Computed values

triclinic Li8Tc6O25 (P1); r2SCAN meta-GGA; mean atomic volume 13.2 Å3/atom
ilmenite cadmium titanate (R-3); r²SCANh; heat of formation -2.57 eV/atom; vs observed: formation enthalpy -2.551 eV/atom (298 K, Barin's thermochemical tables)
monoclinic Pb2MnNbO6 (Cm); r²SCAN+U+rVV10; magnetization M 0.00 μB/atom
Ba2CaBN3 (P4/mmm); r2SCAN meta-GGA; calculated minimum direct band gap 1.48 eV
rhombohedral Ba2PBr (R-3m), gap: G0W0, wavelength: 450, thickness: 500; r²SCAN+rVV10 with independent particles and G0W0's gap, at long wavelengths; zero-frequency IPA refractive index n(0) 2.24; independent-particle birefringence Δn in the long-wavelength limit 0.019
rhombohedral TlFeO2 (R32); r²SCAN linear response; spin-wave bandwidth (linear response) 172 meV; Weiss temperature from linear-response exchange parameters -1449 K; spin-wave speed c from linear-response exchange parameters 59.4 km s⁻¹
monoclinic Lu2WO5 (C2/m); r2SCAN meta-GGA; heat of formation -3.21 eV/atom
ScMgNiSb2 (R3m); r2SCAN meta-GGA; density 5.74 g/cc; energy relative to competing phases 91 meV per atom; cohesive energy per atom 3.77 eV/atom; DOS at E_F 0.40 per eV per atom
monoclinic wolframite-type copper tungstate (P2/c); r2SCAN meta-GGA; heat of formation -1.78 eV/atom; vs observed: CuWO4 (P-1): formation enthalpy -1105 kJ/mol (298 K)
tetragonal Rb2OsO2Cl4 (I4/mmm); r²SCAN+rVV10; heat of formation -1.54 eV/atom
γ-Ag2WO4 (Fd-3m); r²SCAN+rVV10; heat of formation -1.40 eV/atom; vs observed: Ag2WO4 (phase not stated): formation enthalpy -221.2 kcal/mol (298 K)
orthorhombic RbCoF4 (Aem2); r²SCAN+U; heat of formation -2.52 eV/atom